At the r²SCAN level, hexagonal DyH3 (remark: has imaginary modes; may be too low, without LO-TO splitting) shows a frequency of the highest phonon mode of 1434 cm-1.
According to r2SCAN+rVV10, Ag2BiInS4 (silver bismuth indium sulfide) (space group Pmn2_1) has a frequency of the highest phonon mode of 365 cm-1, a highest zone-center longitudinal optical phonon frequency of 360 cm-1, a ⟨ωph⟩ of 156 cm-1, an equivalent Debye temperature for the first phonon frequency moment of 299 K, a largest phonon DOS gap of 18 cm-1 and a zero-point energy correction of 28.9 meV/atom.
At the r²SCAN level, stannite Cu2ZnGeS4 (space group I-42m) shows a frequency of the highest phonon mode of 392 cm-1, a highest zone-center longitudinal optical phonon frequency of 386 cm-1, a ⟨ωph⟩ of 213 cm-1, an equivalent Debye temperature for the first phonon frequency moment of 408 K, a largest phonon DOS gap of 71 cm-1 and a zero-point energy correction of 39.5 meV/atom. In experiments on it, the Debye temperature is 340 K (polycrystal, from elastic constants, from ultrasonic pulse-echo speeds of sound).
At the r2SCAN+rVV10 level, TiO(IO3)2 (space group Cmc2_1) shows a frequency of the highest phonon mode of 883 cm-1, a highest zone-center longitudinal optical phonon frequency of 883 cm-1, a ⟨ωph⟩ of 361 cm-1, an equivalent Debye temperature for the first phonon frequency moment of 693 K, a largest phonon DOS gap of 39 cm-1 and a zero-point energy correction of 67.2 meV/atom.
At the r²SCAN level, LiCaVO4 (space group Cmcm) shows a frequency of the highest phonon mode of 942 cm-1, a highest zone-center longitudinal optical phonon frequency of 942 cm-1, a ⟨ωph⟩ of 384 cm-1, an equivalent Debye temperature for the first phonon frequency moment of 736 K, a largest phonon DOS gap of 271 cm-1 and a zero-point energy correction of 71.4 meV/atom.
According to r²SCAN, RbNa2BO3 (space group Pmmn) has a frequency of the highest phonon mode of 1329 cm-1, a highest zone-center longitudinal optical phonon frequency of 1329 cm-1, a ⟨ωph⟩ of 384 cm-1, an equivalent Debye temperature for the first phonon frequency moment of 738 K, a largest phonon DOS gap of 243 cm-1 and a zero-point energy correction of 71.5 meV/atom.
According to r²SCAN, ZnInGaS4 (zinc indium gallium sulfide) (space group I-4) has a frequency of the highest phonon mode of 373 cm-1, a highest zone-center longitudinal optical phonon frequency of 373 cm-1, a ⟨ωph⟩ of 214 cm-1, an equivalent Debye temperature for the first phonon frequency moment of 410 K, a largest phonon DOS gap of 38 cm-1 and a zero-point energy correction of 39.7 meV/atom.
According to r²SCAN, AgRhTeO6 (space group P-31c) (remark: may be too low, without LO-TO splitting) has a frequency of the highest phonon mode of 653 cm-1.
At the r²SCAN level, Na4CuAuAs2 (sodium copper gold arsenide) (space group C2/m) shows a frequency of the highest phonon mode of 284 cm-1, a highest zone-center longitudinal optical phonon frequency of 284 cm-1, a ⟨ωph⟩ of 135 cm-1, an equivalent Debye temperature for the first phonon frequency moment of 260 K, a largest phonon DOS gap of 41 cm-1 and a zero-point energy correction of 25.2 meV/atom.
According to r2SCAN+rVV10, AgCuIn2Se4 (silver copper indium selenide) (space group I-4) (remark: may be too low, without LO-TO splitting) has a frequency of the highest phonon mode of 225 cm-1.
According to r²SCAN, MgSnTeO6 (space group P-31c) has a frequency of the highest phonon mode of 782 cm-1, a highest zone-center longitudinal optical phonon frequency of 782 cm-1, a ⟨ωph⟩ of 413 cm-1, an equivalent Debye temperature for the first phonon frequency moment of 793 K, a largest phonon DOS gap of 39 cm-1 and a zero-point energy correction of 76.9 meV/atom.
According to r²SCAN, CsNi(CN)2Br (space group I4/mmm) has a frequency of the highest phonon mode of 2218 cm-1, a ⟨ωph⟩ of 420 cm-1, an equivalent Debye temperature for the first phonon frequency moment of 805 K, a largest phonon DOS gap of 1609 cm-1, a zero-point energy correction of 78.1 meV/atom and a cv at 298 K of 0.424 J g⁻¹ K⁻¹.
At the r²SCAN level, AgCu2SiF8 (space group P-1) (remark: may be too low, without LO-TO splitting) shows a frequency of the highest phonon mode of 743 cm-1.
According to r²SCAN, CrB-type ScSi has a frequency of the highest phonon mode of 399 cm-1, a ⟨ωph⟩ of 255 cm-1, an equivalent Debye temperature for the first phonon frequency moment of 489 K, a largest phonon DOS gap of 0 cm-1, a zero-point energy correction of 47.4 meV/atom and a cv at 298 K of 0.598 J g⁻¹ K⁻¹.
At the r²SCAN level, InGa2F9 (indium gallium fluoride) (space group P321) shows a frequency of the highest phonon mode of 655 cm-1, a highest zone-center longitudinal optical phonon frequency of 655 cm-1, a ⟨ωph⟩ of 298 cm-1, an equivalent Debye temperature for the first phonon frequency moment of 572 K, a largest phonon DOS gap of 18 cm-1 and a zero-point energy correction of 55.4 meV/atom.
According to r2SCAN+rVV10, Ca4P2Te (space group I-42d) has a frequency of the highest phonon mode of 337 cm-1, a highest zone-center longitudinal optical phonon frequency of 337 cm-1, a ⟨ωph⟩ of 172 cm-1, an equivalent Debye temperature for the first phonon frequency moment of 329 K, a largest phonon DOS gap of 0 cm-1 and a zero-point energy correction of 31.9 meV/atom.
According to r²SCAN, Pd2O2F3 (space group C2/c) (remark: may be too low, without LO-TO splitting) has a frequency of the highest phonon mode of 634 cm-1.
At the r²SCAN level, Hf2N2Se (space group P-3m1) shows a frequency of the highest phonon mode of 710 cm-1, a highest zone-center longitudinal optical phonon frequency of 661 cm-1, a ⟨ωph⟩ of 310 cm-1, an equivalent Debye temperature for the first phonon frequency moment of 596 K, a largest phonon DOS gap of 185 cm-1 and a zero-point energy correction of 57.7 meV/atom.
At the r²SCAN level, LaNiSn2 intermetallic (space group Cmcm) shows a frequency of the highest phonon mode of 237 cm-1, a ⟨ωph⟩ of 127 cm-1, an equivalent Debye temperature for the first phonon frequency moment of 244 K, a largest phonon DOS gap of 20 cm-1, a zero-point energy correction of 23.7 meV/atom and a cv at 298 K of 0.221 J g⁻¹ K⁻¹. As measured, LaNiSn2 (Cmcm) has a Debye temperature of 258 K (calorimetric, low-temperature heat capacity).
According to r2SCAN+rVV10, Ba4SnSb4 (barium tin antimonide) (space group P4_2/nmc) (remark: may be too low, without LO-TO splitting) has a frequency of the highest phonon mode of 179 cm-1.
At the r²SCAN level, NiAsSe (space group P2_13) shows a frequency of the highest phonon mode of 246 cm-1, a ⟨ωph⟩ of 179 cm-1, an equivalent Debye temperature for the first phonon frequency moment of 343 K, a largest phonon DOS gap of 0 cm-1, a zero-point energy correction of 33.3 meV/atom and a cv at 298 K of 0.329 J g⁻¹ K⁻¹.
According to r2SCAN+U, rhombohedral La2NiMnO6 (space group R-3) has a frequency of the highest phonon mode of 686 cm-1, a ⟨ωph⟩ of 324 cm-1, an equivalent Debye temperature for the first phonon frequency moment of 621 K, a largest phonon DOS gap of 35 cm-1, a zero-point energy correction of 60.2 meV/atom and a cv at 298 K of 0.408 J g⁻¹ K⁻¹.
At the r²SCAN level, LaPd2Si2 (lanthanum palladium silicide) (space group I4/mmm) shows a frequency of the highest phonon mode of 369 cm-1, a ⟨ωph⟩ of 174 cm-1, an equivalent Debye temperature for the first phonon frequency moment of 333 K, a largest phonon DOS gap of 80 cm-1, a zero-point energy correction of 32.3 meV/atom and a cv at 298 K of 0.285 J g⁻¹ K⁻¹.
According to r²SCAN, Cd2BeO3 (cadmium beryllium oxide) (space group Cmc2_1) has a frequency of the highest phonon mode of 823 cm-1, a highest zone-center longitudinal optical phonon frequency of 823 cm-1, a ⟨ωph⟩ of 361 cm-1, an equivalent Debye temperature for the first phonon frequency moment of 693 K, a largest phonon DOS gap of 54 cm-1 and a zero-point energy correction of 67.2 meV/atom.
According to r²SCAN, Ba5O(PO4)3 (space group P6_3/m) has a frequency of the highest phonon mode of 1074 cm-1, a ⟨ωph⟩ of 388 cm-1, an equivalent Debye temperature for the first phonon frequency moment of 745 K, a largest phonon DOS gap of 343 cm-1, a zero-point energy correction of 72.2 meV/atom and a cv at 298 K of 0.388 J g⁻¹ K⁻¹.
According to r²SCAN, ErRhSn intermetallic (space group P-62m) has a frequency of the highest phonon mode of 200 cm-1, a ⟨ωph⟩ of 117 cm-1, an equivalent Debye temperature for the first phonon frequency moment of 224 K, a largest phonon DOS gap of 7 cm-1, a zero-point energy correction of 21.7 meV/atom and a cv at 298 K of 0.187 J g⁻¹ K⁻¹.
According to r2SCAN+U+rVV10, CsTiBr3 (cesium titanium bromide) (space group C2/m) has a frequency of the highest phonon mode of 254 cm-1, a ⟨ωph⟩ of 108 cm-1, an equivalent Debye temperature for the first phonon frequency moment of 207 K, a largest phonon DOS gap of 30 cm-1, a zero-point energy correction of 20.0 meV/atom and a cv at 298 K of 0.288 J g⁻¹ K⁻¹.
At the r2SCAN+U level, PbNi(SeO3)2 (space group Cmc21) shows a frequency of the highest phonon mode of 820 cm-1, a highest zone-center longitudinal optical phonon frequency of 820 cm-1, a ⟨ωph⟩ of 327 cm-1, an equivalent Debye temperature for the first phonon frequency moment of 628 K, a largest phonon DOS gap of 87 cm-1 and a zero-point energy correction of 60.9 meV/atom.
According to r²SCAN, MgSeO3·2H2O (space group P21/c) has a frequency of the highest phonon mode of 3620 cm-1, a highest zone-center longitudinal optical phonon frequency of 3620 cm-1, a ⟨ωph⟩ of 863 cm-1, an equivalent Debye temperature for the first phonon frequency moment of 1655 K, a largest phonon DOS gap of 1533 cm-1 and a zero-point energy correction of 160.5 meV/atom.
According to r²SCAN, Ag2ZnIn2S5 (space group Cm) has a frequency of the highest phonon mode of 354 cm-1, a highest zone-center longitudinal optical phonon frequency of 354 cm-1, a ⟨ωph⟩ of 178 cm-1, an equivalent Debye temperature for the first phonon frequency moment of 342 K, a largest phonon DOS gap of 26 cm-1 and a zero-point energy correction of 33.2 meV/atom.
At the r2SCAN+rVV10 level, BaSrAuBi (space group F-43m) shows a frequency of the highest phonon mode of 130 cm-1, a highest zone-center longitudinal optical phonon frequency of 115 cm-1, a ⟨ωph⟩ of 68 cm-1, an equivalent Debye temperature for the first phonon frequency moment of 130 K, a largest phonon DOS gap of 0 cm-1 and a zero-point energy correction of 12.6 meV/atom.
At the r²SCAN level, BaV2SiO8 (space group P-3) shows a frequency of the highest phonon mode of 1041 cm-1, a highest zone-center longitudinal optical phonon frequency of 1009 cm-1, a ⟨ωph⟩ of 429 cm-1, an equivalent Debye temperature for the first phonon frequency moment of 823 K, a largest phonon DOS gap of 115 cm-1 and a zero-point energy correction of 79.8 meV/atom.